First-principles data

3C-SiC, [110]–[001] shear strain: +1.5% by PBEsol → computed energy gap 1.15 eV [measured: unstrained SiC (β (cubic, 3C), F-43m): band gap = 2.3 eV]
zinc blende BeTe, uniaxial strain ε = +0.5% along [001] by PBEsol → strain energy Es 0.126 meV/atom, stress along the uniaxial loading direction (positive for tension) 0.385 GPa
BaSrZn₂SiSn (P3m1, No. 156) by WC → density of electronic states g(E) within roughly 0.2 eV on either side of the Fermi level 0.234 states/eV per atom
lead oxide (Pb₃O₄) (Pbam, No. 55) by PBEsol → min. optical phonon freq. at Γ (imag. as negative) 30.05 1/cm
SrRh₂B₂N (I4/mmm, No. 139), pressure: 5 GPa by r2SCAN → density of electronic states g(E) within roughly 0.2 eV on either side of the Fermi level 0.223 states/eV per atom
Sr2AgAuO4 (C2/m) by r2SCAN → volume 15.6 Å³/atom
CsKAuSb (P21/m) by r²SCAN+D3(BJ)-ATM (remark: doubtful) → average ε∞ 6.608, polarization-averaged long-wavelength refractive index 2.571
Ba₂Mg₂Te₃Se (Pm, No. 6) by PBEsol → hole effective mass (harmonic mean over directions) 0.283 mₑ, arithmetic mean of the Voigt and Reuss shear moduli 20.23 GPa, E_VRH 52.03 GPa, maximum zone-centre vibrational frequency of the computational cell 233.7 1/cm, energy relative to the composition-weighted average of BaMgTe₂ and BaMgSe₂ in their R3m forms 7.289 meV/atom, Poisson's ratio (Voigt–Reuss–Hill average) 0.286
beryllium sulfide (BeS) (P4₂/mnm, No. 136) by MACE-MPA-0 (machine-learned potential) → formation energy -1.02 eV/atom [measured: BeS (F-43m): formation enthalpy = -233 kJ/mol (298 K, thermochemical tables)]
vanadium sulfide (VS₂) (R-3m, No. 166) by rVV10 → volume 18.0 Å³/atom
Si2Se2SO (C2) by evGW@r²SCAN → computed energy gap 4.81 eV
La₂Ru₂Zn intermetallic (Immm, No. 71) by BLYP (remark: doubtful: it includes the strain energy of another functional's geometry) → formation energy -0.39 eV/atom
Li₅Pt intermetallic (P4/mmm, No. 123) by PBEsol → formation energy -0.20 eV/atom
sodium aluminum fluoride (Na₂AlF₅) (P4/mmm, No. 123) by PET-MAD-S 1.6+D3(BJ) (machine-learned potential) → min. optical phonon freq. at Γ (imag. as negative) -108.5 1/cm
Al₄CO₄ (I-4, No. 82) by HSE06 → min. optical phonon freq. at Γ (imag. as negative) 271.8 1/cm
Hf₃RuCd₂ intermetallic (P4/mmm, No. 123) by r²SCAN-L → formation energy -0.20 eV/atom
ruthenium cobalt lead oxide (RuCoPbO₆) (P312, No. 149), pressure: 8 GPa by r2SCAN (remark: without LO-TO splitting) → ω_max(Γ) 693 1/cm
zirconium bismuth antimonide (Zr₂BiSb) (R3m, No. 160), uniaxial strain ε = -2.25% along [0001] by LDA → density of electronic states g(E) within roughly 0.2 eV on either side of the Fermi level 0.317 states/eV per atom, mean Fermi velocity ⟨vF⟩ 2.977 10⁵ m/s
Y2O3 (R-3c) by PBEsol → elastic constant C44 65.72 GPa, maximum zone-centre vibrational frequency of the computational cell 578.3 1/cm, Poisson's ratio (Voigt–Reuss–Hill average) 0.308, longitudinal wave speed cL in a polycrystal 6.663 km s⁻¹, polycrystalline shear wave velocity 3.510 km s⁻¹, θD from elastic constants 481.7 K [measured: Y2O3 (Ia-3): Poisson's ratio = 0.295 (293 K), transverse speed of sound = 3.712 km/s (polycrystal, 99.7% dense, ultrasonic); Y2O3 (cubic, Ia-3): longitudinal speed of sound = 6.66 km/s (polycrystal, 298 K, resonance), Debye temperature = 465 K (single crystal)]
indium aluminum arsenide (In₅AlAs₆) (P3m1, No. 156) by PET-OMAD-S (machine-learned potential) → formation energy -0.22 eV/atom
barium strontium gold antimonide (BaSrAuSb) (F-43m, No. 216) by HSE06 → volume 33.2 Å³/atom
HfSiO₄ (Pnc2, No. 30), in the SiGeO₄ lattice by r2SCAN → average ε∞ 4.043, polarization-averaged long-wavelength refractive index 2.011 [measured: unstrained HfSiO4 (phase not stated): electronic permittivity = 3.8]
BaMn₂Bi₂ intermetallic (P-3m1, No. 164) by r2SCAN (remark: not the ground state) → net spin moment 1.98 μ_B/atom
barium lead sulfide (Ba₂PbS₃) (P-3m1, No. 164) by PBEsol → elastic constant C33 73.44 GPa, elastic constant C44 38.53 GPa, Poisson's ratio (Voigt–Reuss–Hill average) 0.278, longitudinal wave speed cL in a polycrystal 3.984 km s⁻¹, polycrystalline shear wave velocity 2.208 km s⁻¹, θD from elastic constants 236.6 K
MgHgS2 (P3m1) by PBEsol (remark: without LO-TO splitting) → ω_max(Γ) 352 1/cm
SrGeF (R-3m, No. 166) by HSE06 → computed energy gap 1.12 eV
TiNiSb (P63mc) by LDA → density of electronic states g(E) within roughly 0.2 eV on either side of the Fermi level 0.753 states/eV per atom
ScZrRuCo intermetallic (P4mm, No. 99), (100)-plane biaxial strain: -2.4% by TPSS → density of electronic states g(E) within roughly 0.2 eV on either side of the Fermi level 0.443 states/eV per atom, mean Fermi velocity ⟨vF⟩ 3.546 10⁵ m/s
sodium strontium arsenide (NaSrAs) (F-43m, No. 216) by PET-MAD-S 1.6 (machine-learned potential) → min. optical phonon freq. at Γ (imag. as negative) 151.8 1/cm, mean phonon thermal conductivity κph at a temperature of 300 K 3.417 W/(m·K), orientation-averaged phonon thermal conductivity at 300 K for isotopically pure material 3.420 W/(m·K)
barium lutetium copper germanide (BaLuCu₂Ge₂) (P-3m1, No. 164) by PET-OMat-S (machine-learned potential) (remark: without LO-TO splitting) → ω_max(Γ) 194 1/cm
YPd2Sn (Fm-3m), at 10 GPa by r2SCAN (remark: without LO-TO splitting) → ω_max(Γ) 195 1/cm
CdZn₃S₂Se₂ (Pm, No. 6) by HISS → computed lowest direct band-gap energy E_dir 2.938 eV, hole effective mass (harmonic mean over directions) 0.391 mₑ, arithmetic mean of the Voigt and Reuss shear moduli 28.78 GPa, E_VRH 75.88 GPa, Poisson's ratio (Voigt–Reuss–Hill average) 0.318, longitudinal wave speed cL in a polycrystal 4.689 km s⁻¹